Computed values

Experiment gives GeTe (R3m) a = 4.173, c = 10.691 Å (300 K, diffraction) and a density of 6.2 g/cm³.
Q: What does PBEsol give for alpha-germanium monotelluride?
A: The unit-cell edge length a is 4.156 Å, the c is 10.43 Å, the density ρ is 6.397 g/cm3, the average nearest-neighbor distance is 2.831 Å and the shortest interatomic distance d_min is 2.831 Å.

Task: estimate the PBE result for WTaN2 [Pmc21].
Answer: unit-cell edge length a 2.894 Å, lattice constant b 5.827 Å and c 5.051 Å

Task: estimate the PBE result for the Hf_{Y} defect (site 2 of 3) in ScY3O6 [R3] (1 in 9).
Answer: unit-cell edge length a 5.670 Å, c 14.92 Å, mean dopant-site bond length (CN = 6) 2.147 Å and per-atom volume change ΔV/V0 -0.899 %

Task: estimate the PBEsol result for the B_{Si} defect (next to 4 N) in La2Si3N4O3 [P-421m] (8.33% B).
Answer: unit-cell edge length a 7.714 Å, c 5.105 Å, mean dopant-site bond length (CN = 4) 1.593 Å and per-atom volume change ΔV/V0 -1.290 %